[r2SCAN] Ta3In [P4/mmm, No. 123]: lattice parameter a = 3.431 angstrom, cell length c = 6.357 angstrom, ρ = 14.59 g/cm³, mean nearest-neighbor separation = 2.868 angstrom, shortest Ta–neighbor distance in the first coordination shell = 2.834 angstrom, maximum first-shell Ta–neighbour separation r_max = 3.431 angstrom
[PBEsol] SrCaAlGa [F-43m, No. 216]: DOS within ~0.2 eV of EF = 0.548 states/eV per atom, mean carrier speed at the Fermi energy = 5.247 10⁵ m/s, shear modulus (VRH average) = 23.54 GPa, Hill Young's modulus EH = 58.08 GPa, elastic stiffness coefficient c11 = 51.05 GPa, elastic stiffness coefficient c12 = 28.99 GPa
[HSE06] Li2MgSnTe4 [P2/m, No. 10]: ΔHf = -0.69 eV atom⁻¹
[HSE06] Y2Ag2Ga [Cmmm, No. 65] (remark: without LO-TO splitting): highest optical phonon frequency at Γ = 174 cm⁻¹
[HSE06] KTaO3 [Pm-3m, No. 221], +0.75% biaxial strain in the (110) plane: theoretical bandgap = 3.44 eV; vs measured: KTaO3 (Pm-3m): band gap = 3.5 eV (n-type)
[r2SCAN] BaSr2ZrAl2O9 [P-3m1], +1% biaxial strain in the (0001) plane, other dimensions held (remark: without LO-TO splitting): highest optical phonon frequency at Γ = 753 cm⁻¹
[HSE06] Al2P [C2/m]: DOS within ~0.4 eV of EF = 0.345 states/eV per atom
[PET-OMat-S (machine-learned potential)] WCo3 [I4/mmm, No. 139]: ω_max(Γ) of the simulation cell = 251.6 cm⁻¹
[HSE06] AlIn3Se4 [Pm-3m], on the lattice of AlIn3Te4 (remark: without LO-TO splitting): highest optical phonon frequency at Γ = 113 cm⁻¹
[PBEsol] Ta2O3 [C2/c, No. 15]: ΔHf = -2.32 eV atom⁻¹
[PBEsol] SrNiGe [P4/nmm, No. 129] (remark: doubtful): free-carrier plasma energy in the c direction = 2.608 eV
[PET-OMat-S (machine-learned potential)] V2Al [Cmcm, No. 63]: shear modulus (VRH average) = 46.25 GPa, Hill Young's modulus EH = 125.8 GPa, Voigt-Reuss-Hill Poisson ratio ν_VRH = 0.360, longitudinal wave velocity of the polycrystalline aggregate = 6.446 km/s, aggregate shear-wave velocity VS = 3.018 km/s, elastic-constant Debye temperature TD = 419.2 K
[HSE06] Ca2PN3 [Cmc21, No. 36]: theoretical minimum vertical band gap = 3.788 eV
[HLE17] CaPdH6 [R-3m, No. 166]: effective mass of electrons = 0.38 m₀
[TPSS] WN [P63/mmc, No. 194]: mean atomic volume = 10.1 A^3/atom; vs measured: WN (P-6m2): volume = 10.23 Å³/atom (diffraction)
[non-SCC DFTB (tight binding)] w-BN [P63mc, No. 186], -3% uniaxial strain along [11-20]: mean atomic volume = 6.2 A^3/atom; vs measured: unstrained BN (F-43m): volume = 5.91 Å³/atom (diffraction)
[r2SCAN] Mg3Cd2ZnTe6 [P3m1]: ΔHf = -0.80 eV atom⁻¹
[PBEsol] KZn4Sb3 [P4/mmm, No. 123]: mean atomic volume = 25.5 A^3/atom
[PBEsol] BaBe2As2 [I4/mmm, No. 139]: elastic stiffness coefficient c44 = 38.87 GPa, Voigt-Reuss-Hill Poisson ratio ν_VRH = 0.234, longitudinal wave velocity of the polycrystalline aggregate = 4.749 km/s, aggregate shear-wave velocity VS = 2.799 km/s, elastic-constant Debye temperature TD = 345.2 K
[r2SCAN] SrOsRuO6 [P312]: mean atomic volume = 13.8 A^3/atom
[WC] Ag5Al [P4/mmm], at 1.5 GPa (remark: without LO-TO splitting): highest optical phonon frequency at Γ = 266 cm⁻¹
[PBEsol] Ba2TiS2Te2 [I4/mmm, No. 139], on the lattice of Ba2ZrS2Te2: DOS within ~0.2 eV of EF = 0.271 states/eV per atom
[SCAN] SrPtAs [P63/mmc, No. 194]: DOS within ~0.2 eV of EF = 0.539 states/eV per atom
[r²SCAN+SOC] fct FePt, at 12 GPa: total magnetic moment per atom = 1.74 μB per atom; vs measured: FePt (P4/mmm) at ambient pressure: net moment = 1.7 μB/atom
[PET-OMAD-S (machine-learned potential)] BaLaCu2Ge2 [P4mm, No. 99]: mean atomic volume = 23.1 A^3/atom
[LDA] Cd2ZnSeTe2 [I-4m2, No. 119]: mean atomic volume = 29.4 A^3/atom
[GLLB-SC] PbZnSSe [P63mc, No. 186]: effective mass of electrons = 1.20 m₀
[LMBJ] MgZnO2 [P4/mmm, No. 123], at 15 GPa: theoretical minimum vertical band gap = 6.097 eV; vs measured: MgZnO2 (alloy, P63mc): band gap = 4.5 eV (film)
[rVV10] Ti4Ta4SeS3 [I4mm]: mean atomic volume = 17.9 A^3/atom
[HSE06] LiNaMoO4 [I-4, No. 82]: theoretical bandgap = 6.16 eV
[PBEsol+SOC] inverse Heusler Mn2FeGa [F-43m, No. 216]: total magnetic moment per atom = 1.60 μB per atom; vs measured: Mn2FeGa (tetragonal Heusler (D0_22-type), I4/mmm): saturation moment per atom = 0.1775 μB (5 K, magnetometry)
[PBEsol] Hf2ZnGa3 [R-3m, No. 166]: mean atomic volume = 16.1 A^3/atom